MgZn4S3Se2 [R3m], +1.2% uniaxial strain along [1-100] by HSE -> computed band gap E_g 2.57 eV
KInC2O6 [R-3], +1.6% biaxial strain in the (0001) plane by DFT-LDA -> computed band gap E_g 3.57 eV
SnGe4O9 [C2] by AM05 -> computed band gap E_g 3.38 eV
Nb8Te3Se [I4mm] by HISS -> computed band gap E_g 0.00 eV
SrCuSF [P4/nmm] by BEEF-vdW -> computed band gap E_g 1.60 eV; vs experiment: band gap = 3.1 eV
Lu2CoNi3 [R-3m] by PBEsol+SOC -> computed band gap E_g 0.00 eV
VMo [P4/nmm], 4/4 SL by HISS -> computed band gap E_g 0.00 eV
Cs2PuBr3Cl3 [P1] by HSE -> computed band gap E_g 2.54 eV